Q: What does DFT-PBE give for Ti5C2N3 [I4/mmm, no. 139] (uniaxial [001] strain of +1.5%)?
A: The mean atomic volume is 9.9 Å^3/atom.

Q: What does PBE+D3(BJ) give for CdHg3Br8 [P-42m, no. 111]?
A: The mean atomic volume is 33.2 Å^3/atom.

Task: estimate the DFT-PBE result for Fe9Ni3C5 [P-62m].
Answer: mean atomic volume 9.1 Å^3/atom

Q: What does PET-OMat-S (machine-learned potential) give for LiAgNiTe2 [C2/m]?
A: The mean atomic volume is 25.6 Å^3/atom.

Task: estimate the CHGNet 0.3.0+D3(BJ) (machine-learned potential) result for β-germanium(IV) bromide (+1.5% (001) biaxial strain).
Answer: mean atomic volume 33.8 Å^3/atom
As measured, unstrained GeBr4 (P21/c) has a volume of 34.68 Å³/atom (93 K, diffraction).

Task: estimate the DFT (LDA) result for CdO [P4/nmm].
Answer: mean atomic volume 12.4 Å^3/atom
Measurements on CdO (Fm-3m) find a volume of 12.94 Å³/atom (diffraction).

Task: estimate the CHGNet 0.3.0+D3(BJ) (machine-learned potential) result for tetragonal strontium zirconium oxide [I4/mcm, no. 140].
Answer: mean atomic volume 14.1 Å^3/atom
When SrZrO3 (Pnma) is measured, the volume is 13.79 Å³/atom (diffraction).

Q: What does DFT-PBEsol give for CsSnBr2I [Amm2, no. 38]?
A: The mean atomic volume is 40.9 Å^3/atom.